First-principles data

crystal  space group  case  method  theoretical energy gap [eV]  expt.
Sn3Si5GeC3  Cm  (001)-plane biaxial strain: -1.5%  HSE06  0.3  -
BaYSe2F  P4/mmm  -  GW (G0W0 from r²SCAN)  3.0  -
Hf2MoSb  P4/mmm  -  HSE06  0.0  -
GeTe2  P-3m1  with the lattice vectors of PtTe2  HSE06  0.0  GeTe2 (amorphous): optical gap 0.85 eV (film, as-deposited by vacuum evaporation, Tauc plot)
Lu4S  R-3m  -  PBEsol  0.0  -
LaYPtCu  Amm2  with the lattice vectors of LaYPtPd  PBEsol  0.0  -
Cu3Sc2AlO6  C2/m  -  r2SCAN  2.4  -
CoPt5Cu6  P-62m  -  HSE06  0.0  -
InAlB2N4  Pm  -  HSE06  3.5  -
K2SnCl2I4  C2/m  -  PBE0  2.4  -
CdZn3S4  R3m  external pressure of 0.5 GPa  r²SCAN+rVV10  2.1  Cd0.25Zn0.75S (alloy, P63mc): band gap 3.2 eV (film, optical absorption)
CaPbWO6  P312  -  HISS  3.6  -